Simulation summary

| Compound | Space group | Case | Theory | Result | experimental value |
|---|---|---|---|---|---|
| MoW2O9 | No. 164 | (0001) biaxial strain, ε = +1.5% | PBEsol | cell length a 5.449 angstrom; c-axis length 6.457 angstrom; density 6.076 g/cm³; average nearest-neighbour interatomic distance 1.904 angstrom; shortest Mo–neighbor distance in the first coordination shell 1.901 angstrom; distance from molybdenum to the furthest atom in its first coordination sphere 1.901 angstrom | - |
| NiCoFe2 | No. 123 | (001) biaxial strain, ε = -0.75% | PBE | cell length a 2.886 angstrom; c-axis length 5.518 angstrom; density 8.285 g/cm³; average nearest-neighbour interatomic distance 2.461 angstrom; shortest Co–neighbor distance in the first coordination shell 2.458 angstrom; distance from cobalt to the furthest atom in its first coordination sphere 2.886 angstrom | - |
| Mn7Pr3C2 | No. 164 | - | PBE | cell length a 5.354 angstrom; c-axis length 14.54 angstrom | - |
| Zr2LiS4 | No. 12 | (100) biaxial strain, ε = -3.6% | r²SCAN | cell length a 14.15 angstrom; lattice constant b 3.492 angstrom; c-axis length 6.062 angstrom; density 3.889 g/cm³; average nearest-neighbour interatomic distance 2.544 angstrom; shortest S–neighbor distance in the first coordination shell 2.532 angstrom | - |
| SnSi5C6 | No. 156 | -3% axial strain in the [11-20] direction | LDA | cell length a 3.136 angstrom; c-axis length 15.56 angstrom; density 4.229 g/cm³; average nearest-neighbour interatomic distance 1.884 angstrom; shortest Si–neighbor distance in the first coordination shell 1.837 angstrom; distance from silicon to the furthest atom in its first coordination sphere 1.917 angstrom | - |
| Nb4TaHfN6 | No. 6 | -1.2% axial strain in the [010] direction | r²SCAN | cell length a 2.958 angstrom; lattice constant b 5.575 angstrom; c-axis length 7.939 angstrom; density 10.52 g/cm³; average nearest-neighbour interatomic distance 2.197 angstrom; shortest Nb–neighbor distance in the first coordination shell 2.188 angstrom | - |
| TlKBr2 | No. 164 | - | PBEsol | cell length a 4.533 angstrom; c-axis length 7.953 angstrom; density 4.731 g/cm³; average nearest-neighbour interatomic distance 3.280 angstrom | - |
| RbMnBi | P4/nmm | - | r²SCAN | cell length a 4.839 angstrom; c-axis length 8.671 angstrom; density 5.714 g/cm³; average nearest-neighbour interatomic distance 3.166 angstrom | a = 4.785 Å (powder, 4.2 K, neutron diffraction) |
| MoNb2ZrN4 | No. 8 | - | PBE | cell length a 12.73 angstrom; lattice constant b 2.966 angstrom; c-axis length 5.109 angstrom; density 8.054 g/cm³; average nearest-neighbour interatomic distance 2.219 angstrom; β (conventional cell) 113.5 ° | - |
| ZnCuH3 | No. 221 | external pressure of 3 GPa | PBE | cell length a 3.479 angstrom; density 5.202 g/cm³; average nearest-neighbour interatomic distance 1.884 angstrom; shortest Zn–neighbor distance in the first coordination shell 1.740 angstrom; distance from zinc to the furthest atom in its first coordination sphere 1.740 angstrom; volume change -3.845 % | - |
| Zn17Y2 | No. 166 | - | PBEsol | cell length a 8.812 angstrom; c-axis length 12.88 angstrom; density 7.414 g/cm³; average nearest-neighbour interatomic distance 2.579 angstrom; shortest Y–neighbor distance in the first coordination shell 3.040 angstrom; distance from yttrium to the furthest atom in its first coordination sphere 3.379 angstrom | a = 8.971, c = 13.139 Å (single crystal, single-crystal diffraction) |
| Co3RuSi8 | No. 65 | - | PBE | cell length a 7.617 angstrom; lattice constant b 11.11 angstrom; c-axis length 3.799 angstrom; density 5.191 g/cm³; average nearest-neighbour interatomic distance 2.325 angstrom; shortest Co–neighbor distance in the first coordination shell 2.286 angstrom | - |
| ordered Hf0.5Zr0.25Ti0.25O2 | No. 6 | -3.6% axial strain in the [001] direction | PBEsol | cell length a 5.802 angstrom; lattice constant b 3.417 angstrom; c-axis length 7.019 angstrom; density 7.907 g/cm³; average nearest-neighbour interatomic distance 2.008 angstrom; shortest Zr–neighbor distance in the first coordination shell 2.009 angstrom | - |
| CuPt-ordered GaP0.5As0.5 | - | (11-20) biaxial strain, ε = -0.75% | PBEsol | cell length a 3.904 angstrom; c-axis length 19.08 angstrom; density 4.824 g/cm³; average nearest-neighbour interatomic distance 2.367 angstrom; shortest As–neighbor distance in the first coordination shell 2.408 angstrom; distance from arsenic to the furthest atom in its first coordination sphere 2.434 angstrom | - |
| SrRuO3 | I4/mcm | +1.2% biaxial strain in the (001) plane | PBE | cell length a 5.621 angstrom; c-axis length 7.956 angstrom; density 6.255 g/cm³; average nearest-neighbour interatomic distance 2.118 angstrom; shortest Sr–neighbor distance in the first coordination shell 2.582 angstrom; distance from strontium to the furthest atom in its first coordination sphere 3.063 angstrom | unstrained SrRuO3 (orthorhombic, Pnma): density = 6.484 g/cm³ |
| VTa3S10 | No. 99 | external pressure of 2 GPa | PBE | cell length a 6.393 angstrom; c-axis length 10.96 angstrom; density 3.389 g/cm³; average nearest-neighbour interatomic distance 2.264 angstrom; shortest Ta–neighbor distance in the first coordination shell 2.216 angstrom; distance from tantalum to the furthest atom in its first coordination sphere 2.345 angstrom | - |